Calculated properties

As measured, Be3N2 (Ia-3) has a volume of 6.75 Å³/atom (diffraction). MACE-MPA-0 (machine-learned potential) predicts that β-Be3N2 has a volume of 6.7 Å³ per atom.
In experiments on CaO (Fm-3m), the volume is 13.91 Å³/atom (diffraction). LDA gives CaO (space group Pm-3m) a volume of 11.6 Å³ per atom.
LDA predicts that CaSrAgGa (space group F-43m) has a volume of 24.9 Å³ per atom.
In experiments on BaI2 (Pnma), the volume is 42.18 Å³/atom (diffraction). rVV10 gives BaI2 (space group I4/mmm) a volume of 47.3 Å³ per atom.